Simulation summary

TiV4O5 (P-1) by DFT (r2SCAN) => mean atomic volume 9.8 Å3/atom
NbSb2 (C2/m) by DFT (r2SCAN) => mean atomic volume 22.9 Å3/atom; vs lab value: volume = 22.25 Å³/atom (130 K, diffraction)
sodium borofluoride (NaBF4) (Pmn2_1) by DFT (LDA) => mean atomic volume 10.9 Å3/atom; vs lab value: NaBF4 (Cmcm): volume = 12.11 Å³/atom (diffraction)
Cu2PdTe2I2 (P-3m1) by r2SCAN+rVV10 => mean atomic volume 26.6 Å3/atom
V5Mo3CrSn (Cm) by DFT (PBE) => mean atomic volume 14.6 Å3/atom
rock-salt stannous telluride by DFT (PBE) => mean atomic volume 32.9 Å3/atom; vs lab value: volume = 31.45 Å³/atom (diffraction)
Sr5Fe6O18 (R3m) by DFT (r2SCAN) => mean atomic volume 12.3 Å3/atom
Na3CO2I3 (R-3c) by DFT (PBE) => mean atomic volume 37.3 Å3/atom
Ag2VF6 (P-1) by r2SCAN+U => mean atomic volume 13.8 Å3/atom
CsIn2I6 (F222) by DFT (PBE) => mean atomic volume 129.0 Å3/atom
Bi2Sb2Te3Se3 (R-3m) by r2SCAN+D4 => mean atomic volume 31.2 Å3/atom
Ti2AlSi (I4/mmm) by DFT (PBE) => mean atomic volume 15.2 Å3/atom
Hf3GeO8 (I-42m) by DFT (PBE) => mean atomic volume 11.1 Å3/atom
Tl3Cu2O4Br (P4/mmm) by r2SCAN+rVV10 => mean atomic volume 16.5 Å3/atom
KBaMoF6 (Cmcm) by DFT (PBE) => mean atomic volume 18.3 Å3/atom
Mn2MoO4 (C2/c) by r2SCAN+U+rVV10 => mean atomic volume 11.8 Å3/atom
Nd4O4Se3 (Amm2) by r2SCAN+rVV10 => mean atomic volume 19.8 Å3/atom; vs lab value: volume = 19.66 Å³/atom (293 K, diffraction)
ThIn (P4/mmm) by DFT (r2SCAN) => mean atomic volume 28.5 Å3/atom; vs lab value: ThIn (Pbcm): volume = 29.22 Å³/atom (diffraction)
NiCrBO4 (Pnma) by DFT (r2SCAN) => mean atomic volume 8.9 Å3/atom
Li3MnFe4O8 (P-42m) by DFT (r2SCAN) => mean atomic volume 9.2 Å3/atom
Cs3SrCa2Bi3 (Pmmn) by DFT (PBE) => mean atomic volume 48.1 Å3/atom
Cs2MnFeCl6 (C2/m) by r2SCAN+rVV10 => mean atomic volume 26.1 Å3/atom
NiCoO3 (R-3) by r2SCAN+rVV10 => mean atomic volume 8.7 Å3/atom
LiNbO3-type LiUO3 by r2SCAN+U => mean atomic volume 12.8 Å3/atom
LiYSiO4 (Fdd2) by DFT (r2SCAN) => mean atomic volume 12.2 Å3/atom
Li2Ca6Fe2N5 (C2/m) by DFT (r2SCAN) => mean atomic volume 17.1 Å3/atom
YTi3Ge (I4/mmm) by optB86b-vdW => mean atomic volume 19.2 Å3/atom
LiCr3TeO8 (R3m) by r2SCAN+U => mean atomic volume 11.4 Å3/atom
ZnCoSnSe4 (I-42m) by DFT (r2SCAN) => mean atomic volume 25.2 Å3/atom
TaTcO4Cl4 (Cmm2), no spin by vdW-DF3-opt2 => mean atomic volume 20.6 Å3/atom
Hg2CmF7 (Aem2) by DFT (r2SCAN) => mean atomic volume 13.8 Å3/atom
rubidium hexafluoroniobate(V) (RbNbF6) (R-3m) by DFT (PBE) => mean atomic volume 18.6 Å3/atom